Calculated properties

α-silver aluminate, +0.8% biaxial strain in the (10-10) plane | PBEsol | V/N: 11.1 Å^3/atom [measured: unstrained AgAlO2 (P63/mmc): volume 11.09 Å³/atom (diffraction)]
Cu1 Ga1 I4 (I-4) | r²SCAN-L | V/N: 37.2 Å^3/atom [measured: volume 35.91 Å³/atom (diffraction)]
Sn2PbS2I2 (C2/m) | HISS | V/N: 35.8 Å^3/atom
Cd1 N2 Si1 (I-42d), -2.4% biaxial strain in the (001) plane | PBEsol | V/N: 11.6 Å^3/atom
HfSnTe4 (P3m1) | r²SCAN+D3(BJ) | V/N: 32.3 Å^3/atom
Ag3As11 (Cm), +1% biaxial strain in the (001) plane | r2SCAN | V/N: 25.3 Å^3/atom
Li2 Rb2 Se1 Te1 (Imma) | r²SCAN+D4+SOC | V/N: 29.4 Å^3/atom
As4 Ga5 In2 P3 (R3m) | LDA | V/N: 22.5 Å^3/atom